| Crystal | Space group | Case | experimental value | Functional | Remark | Result |
|---|---|---|---|---|---|---|
| SrNb<sub>2</sub>O<sub>6</sub> (strontium niobium oxide) | Pbam, #55 | - | - | mTASK | - | mean electron effective mass 0.75 m_e |
| Zr2GaC | R3m | - | - | DFT (PBEsol) | - | elastic Debye temperature 470.7 K |
| Sc<sub>2</sub>TaNbO<sub>8</sub> (scandium tantalum niobium oxide) | C2, #5 | - | - | r²SCAN+D3(BJ)-ATM | doubtful: it includes the strain energy of another functional's geometry | energy of mixing from ScTaO4 and ScNbO4 in the C2/c structure 0.397 meV/atom |
| TaCu<sub>3</sub> intermetallic | Pm-3m, #221 | - | - | hybrid DFT (HSE06) | - | density of states within about 0.2 eV of the Fermi level 0.916 states/eV per atom; mean Fermi velocity 2.971 10⁵ m/s; elastic constant C11 121.1 GPa; elastic constant C12 172.3 GPa; elastic constant C44 58.70 GPa |
| LaTi<sub>3</sub> intermetallic | P-6m2, #187 | - | - | rev-vdW-DF2 | - | density of states within about 0.2 eV of the Fermi level 1.242 states/eV per atom |
| BrF<sub>2</sub>Rb | R-3m, #166 | - | - | HISS | - | theoretical band gap 5.5 eV |
| TaNb3Ni2 | Amm2 | - | - | hybrid DFT (HSE06) | - | volume 15 Å³/atom |
| Ti<sub>2</sub>NiGa intermetallic | P4/mmm, #123 | - | - | hybrid DFT (HSE06) | - | volume 14 Å³/atom |
| LaRhGe<sub>3</sub> (lanthanum rhodium germanide) | I4mm, #107 | using the LaCoGe<sub>3</sub> cell parameters | - | hybrid DFT (HSE06) | - | density of states within about 0.2 eV of the Fermi level 0.254 states/eV per atom |
| ZrPd<sub>2</sub>Sn intermetallic | P6<sub>3</sub>/mmc, #194 | - | - | GAM | - | volume 19 Å³/atom |
| tetrataenite (FeNi) | - | under +3.6% shear between [001] and [100] | unstrained FeNi (alloy, Fm-3m): saturation moment per atom 1.64 μB (magnetic induction) | TPSS | - | net magnetic moment 1.6 μB/atom |
| LaIrSn<sub>3</sub> intermetallic | I4mm, #107 | - | - | DFT (PBEsol) | - | lowest optical phonon at the zone centre (negative if imaginary) 61.76 cm⁻¹ |
| BeCd2Hg3Te6 | P3m1 | - | - | hybrid DFT (HSE06) | - | theoretical smallest direct gap 0.717 eV |
| ordered MnSb<sub>0.2</sub>As<sub>0.8</sub> | Immm, #71 | - | - | DFT (r2SCAN) | without LO-TO splitting | highest zone-center phonon frequency 254 cm-1 |
| MgHfF<sub>6</sub> (magnesium hafnium fluoride) | R-3, #148 | - | - | DFT (LDA) | - | theoretical smallest direct gap 7.290 eV |
| K<sub>4</sub>CdP<sub>2</sub> (potassium cadmium phosphide) | R-3m, #166 | - | - | DFT (PBEsol) | - | elastic Debye temperature 200.6 K |
| ordered TaAl<sub>1.5</sub>In<sub>0.5</sub> | Fmmm, #69 | - | - | optB88-vdW | - | volume 22 Å³/atom |
| LiZrCu<sub>4</sub> intermetallic | F-43m, #216 | - | - | BLYP | without LO-TO splitting | highest zone-center phonon frequency 331 cm-1 |
| Ag<sub>2</sub>MgS<sub>4</sub>Si | I-42m, #121 | pressure: 1 GPa | - | DFT (PBEsol) | - | theoretical band gap 1.5 eV |
| YAgO<sub>2</sub> (yttrium silver oxide) | P2/m, #10 | - | - | hybrid DFT (HSE06) | - | theoretical smallest direct gap 2.933 eV; hole mass (harmonic mean over directions) 1.386 m_e |
| TlO (thallium oxide) | I4/mmm, #139 | - | - | DFT (r2SCAN) | without LO-TO splitting | highest zone-center phonon frequency 457 cm-1 |
| WMo<sub>2</sub> intermetallic | Fmmm, #69 | - | - | hybrid DFT (HSE06) | - | volume 16 Å³/atom |
| Nb<sub>4</sub>W intermetallic | P-1, #2 | - | - | AM05 | - | density of states within about 0.4 eV of the Fermi level 1.121 states/eV per atom |
| Be<sub>2</sub>ZnHgS<sub>4</sub> (beryllium zinc mercury sulfide) | P-42m, #111 | - | - | N12-SX | - | volume 18 Å³/atom |